Computed values

At the HISS level, orthorhombic NbPtAl$_{2}$ (Cmmm, orthorhombic) shows a calculated electronic band gap of 0.00 eV. According to DFT-r2SCAN, monoclinic Sr$_{3}$Ca$_{5}$N$_{4}$F$_{4}$ (Cm, monoclinic) has a mean atomic volume of 16.9 A^3/atom. At the HISS level, monoclinic CoNi$_{3}$Al$_{2}$ (P2/m, monoclinic) (remark: doubtful: it relaxed to a cell whose proportions differ from the given one's by over 8%) shows a density of states N(E) averaged over approximately E$_{F}$ ± 0.2 eV of 0.181 states/eV per atom, a spin polarization ratio near the Fermi energy of 19.69 % and a largest single-site spin moment (m$_{max}$) of 1.899 Bohr magnetons. Experiment gives CdZn3O4 (alloy, P63mc) a band gap of 2.46 eV (film, near-band-edge luminescence). According to DFT-HSE06, tetragonal CdZn$_{3}$O$_{4}$ (P-4m2, tetragonal) (+1% uniaxial strain along [001]) has a calculated electronic band gap of 1.81 eV. At the DFT-HSE06 level, monoclinic Pb$_{2}$HgSn$_{3}$S$_{6}$ (C2/m, monoclinic) shows an effective mass of electrons of 0.20 m_e. At the PET-OMAD-S (machine-learned potential) level, tetragonal Sc$_{2}$AgGa (P4/mmm, tetragonal) (remark: without LO-TO splitting) shows a highest Γ-point phonon frequency of 231 1/cm. According to DFT (LDA), NaIrS2 (R-3m) has a lowest optical phonon frequency at Γ (imaginary shown as negative) of 133.2 1/cm. At the PET-OMat-S (machine-learned potential) level, NbRuSi (P-6m2) (+2% biaxial strain in the (10-10) plane) shows a mean atomic volume of 15.4 A^3/atom. According to DFT-r2SCAN, BaCaAg2As2 (P-3m1) (+2% biaxial strain in the (11-20) plane) (remark: without LO-TO splitting) has a highest Γ-point phonon frequency of 191 1/cm. At the DFT-r2SCAN level, monoclinic CsAg$_{2}$TlCl$_{4}$ (P2/m, monoclinic) shows a mean atomic volume of 28.0 A^3/atom. At the DFT-PBEsol level, rhombohedral gadolinium orthogallate (GdGaO$_{3}$) (R3c, rhombohedral) shows a total magnetic moment per atom of 1.40 μB per atom. According to DFT-HSE06, tetragonal AlTiPt$_{6}$ (P4/mmm, tetragonal) has a mean atomic volume of 14.8 A^3/atom.